First-principles data

formula, theory, GH [GPa], Hill-averaged Young's modulus [GPa], c11 [GPa], c12 [GPa], c44 [GPa], measured
antifluorite lithium oxide, optB88-vdW, 70.84, 165.2, 205.1, 21.25, 59.46, "Young's modulus = 140 GPa (ceramic), C11 = 202 GPa (300 K, inelastic neutron scattering), C12 = 21.5 GPa (300 K, inelastic neutron scattering), C44 = 59 GPa (300 K, inelastic neutron scattering)"